Simulation summary

Within r2SCAN+D3(BJ), NbBr4 in C2/m (+3% biaxial strain in the (100) plane) is found to have a V/N of 29.7 Å³/atom. When unstrained NbBr4 (C2/m) is measured, the volume is 28.93 Å³/atom (298 K, diffraction). Within GFN1-xTB (tight binding), Ag in #229 is found to have a second-order elastic constant C<sub>11</sub> of 98.49 GPa, a second-order elastic constant C<sub>12</sub> of 114.9 GPa and a second-order elastic constant C<sub>44</sub> of 45.54 GPa.